First-principles data

rev-vdW-DF2 gives monoclinic VSCl in C2/m, no. 12 a mean atomic volume of 18.2 Å³ per atom. Experimentally, unstrained CuAs2O4 (P42/mbc) has a volume of 14.65 Å³/atom (diffraction). r²SCAN+D3(BJ) predicts that tetragonal CuAs2O4 in P42/mbc, no. 135 (under biaxial strain of -0.75% in the (110) plane) has a mean atomic volume of 14.3 Å³ per atom. DFT (r2SCAN) gives Ag2ZnSnS3Te in Cm (Cm order with 100% unlike pairs) a mean atomic volume of 24.8 Å³ per atom. SevenNet-l3i5 (machine-learned potential) gives orthorhombic Ag3CdLaSi2 in Amm2, no. 38 a mean atomic volume of 20.0 Å³ per atom. hybrid DFT (HSE06) predicts that 9R perovskite BaSiO3 (under biaxial strain of -0.75% in the (0001) plane) has a mean atomic volume of 11.6 Å³ per atom. In experiments on unstrained Cu3SbSe4 (I-42m), the volume is 22.59 Å³/atom (diffraction). DFT (PBEsol) gives famatinite-type Cu3SbSe4 (under biaxial strain of -2.25% in the (110) plane) a mean atomic volume of 21.7 Å³ per atom. MACE-MPA-0 (machine-learned potential) predicts that tetragonal HfTa3O8 in I4/mmm, no. 139 has a mean atomic volume of 10.6 Å³ per atom. r²SCAN0 gives hexagonal ordered Cs2RbSb0.5P0.5 in P-6m2, no. 187 a mean atomic volume of 48.4 Å³ per atom.